Computed values

- ordered Sn<sub>0.25</sub>Si<sub>0.75</sub>C (P3m1, no. 156), biaxially strained by +2.25% in the (0001) plane, cell otherwise fixed: RPBE+D3(BJ) theoretical smallest direct gap 2.772 eV
- GaAl6N7 (R3m), at 5 GPa: r²SCAN theoretical smallest direct gap 3.998 eV
- NaSnP (P6<sub>3</sub>mc, no. 186): GGA-PBEsol theoretical smallest direct gap 1.208 eV
- Zn2SSe (P3m1): GGA-PBE theoretical smallest direct gap 1.501 eV
- Al<sub>2</sub>O<sub>3</sub> (R-3, no. 148): GGA-PBE theoretical smallest direct gap 5.685 eV [lab value: Al2O3 (sapphire, R-3c): band gap 9.0 eV]
- YIn<sub>2</sub>AlO<sub>6</sub> (R3, no. 146), -0.8% uniaxial deformation along [0001]: SCAN theoretical smallest direct gap 3.052 eV
- Ag6STeI2 (C2): LAK theoretical smallest direct gap 1.179 eV
- Cs2FCl (R-3m), +2.4% biaxial strain in the (0001) plane, other dimensions held: PBE+D3 theoretical smallest direct gap 4.721 eV
- γ-GaSe, biaxially strained by +2% in the (0001) plane, cell otherwise fixed: optB88-vdW theoretical smallest direct gap 0.177 eV [lab value: unstrained GaSe (R3m): band gap 2.1 eV (Photoluminescence)]
- KO<sub>3</sub>Cl (Pnma, no. 62), shear strain of +6.75% between the [001] and [100] directions: HSE06@PBE (remark: doubtful: the step to a band edge, which was taken from another method's bands, may not hold here) theoretical smallest direct gap 7.396 eV [lab value: unstrained KO3Cl (P21/m): band gap 8.0 eV (reflection and photoemission yield spectra)]
- AlB<sub>3</sub>N<sub>3</sub>P (Pmm2, no. 25), pressurized to 3 GPa: GW (G0W0@PBEsol) theoretical smallest direct gap 2.013 eV
- wurtzite BeSe (P6<sub>3</sub>mc, no. 186): HSE theoretical smallest direct gap 5.061 eV [lab value: BeSe (zincblende, F-43m): smallest direct gap 5.5 eV (direct gap at zone centre)]